Task: estimate the r2SCAN+rVV10 result for dysprosium aluminate (#185).
Answer: volume per atom 12 Å³ per atom

Task: estimate the DFT-r2SCAN result for RbIn2SbO6 (P1).
Answer: D<sub>calc</sub> 4.87 g/cm^3 and atomization energy per atom 4.28 eV/atom

Q: What does DFT-r2SCAN give for RbRuClF4 (Ima2)?
A: The formation energy per atom is -2.1 eV/atom.

Task: estimate the DFT-PBE result for Li<sub>3</sub>Tm<sub>2</sub>Ir (#123) (remark: 4f moments left out).
Answer: total magnetic moment per atom 0.0 Bohr magnetons per atom

Q: What does DFT-PBE give for Ni<sub>2</sub>Ga (#194)?
A: The D<sub>calc</sub> is 8.69 g/cm^3, the decomposition energy ΔE<sub>d</sub> (compound minus competing phases) is 24 meV per atom, the atomization energy per atom is 4.36 eV/atom and the N(E<sub>F</sub>) is 0.42 per eV per atom.

Task: estimate the DFT-r2SCAN result for BaMnAsF (P4/nmm).
Answer: elastic shear modulus 32 GPa and Young's modulus 80 GPa

Task: estimate the DFT-r2SCAN result for Li<sub>2</sub>IBr (#166).
Answer: volume per atom 24 Å³ per atom

Task: estimate the DFT-r2SCAN result for Cu<sub>2</sub>ZnO<sub>3</sub> (#119).
Answer: transport spin polarization for the optimal current direction 0.0 %, maximum altermagnetic spin splitting 0.00 eV, avg. altermagnetic splitting ΔE<sub>avg</sub> 0.000 eV and energy gain of the most stable altermagnetic configuration over the lowest non-altermagnetic one -8.6 meV per magnetic atom

Task: estimate the r2SCAN+rVV10 result for PtHgF₆ (#148).
Answer: total magnetic moment per atom 0.0 Bohr magnetons per atom

Task: estimate the r2SCAN+U+rVV10 result for Rb<sub>2</sub>LiMoCl<sub>6</sub> (#166).
Answer: volume per atom 25 Å³ per atom

Q: What does r2SCAN+U give for Rb<sub>3</sub>Cr<sub>4</sub>F<sub>12</sub> (#166)?
A: The formation energy per atom is -2.9 eV/atom.

Q: What does DFT-r2SCAN give for Li<sub>2</sub>AuF<sub>5</sub> (#15)?
A: The total magnetic moment per atom is 0.0 Bohr magnetons per atom.

Task: estimate the DFT-HSE06 result for ZrSeS2 (Pnma).
Answer: calculated minimum vertical gap between the valence and conduction bands 1.97 eV

Q: What does r2SCAN+rVV10 give for NiHf2Te4 (Pm)?
A: The calculated bandgap energy is 0.0 eV.

Task: estimate the DFT-r2SCAN result for thorium germanate (#88).
Answer: volume per atom 13 Å³ per atom
Experiment gives ThGeO4 (I41/amd) a volume of 14.24 Å³/atom (diffraction).

Task: estimate the r2SCAN+rVV10 result for Rb<sub>5</sub>AuBi<sub>2</sub> (#12).
Answer: D<sub>calc</sub> 4.82 g/cm^3, decomposition energy ΔE<sub>d</sub> (compound minus competing phases) 13 meV per atom and atomization energy per atom 2.12 eV/atom

Task: estimate the DFT-PBE result for V<sub>2</sub>Os (#139).
Answer: formation energy per atom -0.3 eV/atom

Task: estimate the DFT-HSE06 result for strontium metavanadate (#12).
Answer: calculated bandgap energy 4.2 eV

Task: estimate the GLLB-SC result for orthorhombic cesium tin bromide (#62).
Answer: calculated GLLB-SC direct–fundamental gap difference 0.00 eV

Task: estimate the DFT-HSE06 result for Mg<sub>2</sub>SeS (#122).
Answer: volume per atom 24 Å³ per atom

Q: What does r2SCAN+rVV10 give for thallium fluoride (#63)?
A: The total magnetic moment per atom is 0.0 Bohr magnetons per atom.

Q: What does DFT-r2SCAN give for LiMnP (#74)?
A: The volume per atom is 16 Å³ per atom.

Task: estimate the r2SCAN+rVV10 result for PdTeBrCl (#2).
Answer: D<sub>calc</sub> 5.69 g/cm^3, decomposition energy ΔE<sub>d</sub> (compound minus competing phases) 4 meV per atom and atomization energy per atom 2.98 eV/atom

Task: estimate the DFT-r2SCAN result for cesium hydrogen sulfate (#1).
Answer: calculated minimum vertical gap between the valence and conduction bands 6.03 eV

Task: estimate the r2SCAN+rVV10 result for LaTh<sub>2</sub>PS<sub>4</sub> (#33).
Answer: D<sub>calc</sub> 6.63 g/cm^3 and atomization energy per atom 6.30 eV/atom

Task: estimate the r2SCAN+rVV10 result for KAcTc<sub>2</sub>O<sub>6</sub> (#123).
Answer: total magnetic moment per atom 0.0 Bohr magnetons per atom

Q: What does DFT-r2SCAN give for YHgTl (#164)?
A: The elastic shear modulus is 32 GPa and the Young's modulus is 83 GPa.

Q: What does r2SCAN+U give for Co<sub>2</sub>O(AsO<sub>4</sub>) (#15)?
A: The D<sub>calc</sub> is 4.87 g/cm^3 and the decomposition energy ΔE<sub>d</sub> (compound minus competing phases) is 56 meV per atom.

Task: estimate the DFT-r2SCAN result for Ti2Fe4GaAs (P4/mmm).
Answer: bulk modulus B<sub>0</sub> 226 GPa

Task: estimate the DFT-r2SCAN result for KAcPd2O4 (P4/mmm).
Answer: total magnetic moment per atom 0.0 Bohr magnetons per atom

Task: estimate the DFT-r2SCAN result for BaYMn<sub>2</sub>O<sub>5</sub> (#123).
Answer: D<sub>calc</sub> 5.98 g/cm^3, decomposition energy ΔE<sub>d</sub> (compound minus competing phases) -28 meV per atom, atomization energy per atom 5.80 eV/atom and N(E<sub>F</sub>) 0.08 per eV per atom

Q: What does DFT-r2SCAN give for NaCaAu (F-43m)?
A: The volume per atom is 29 Å³ per atom.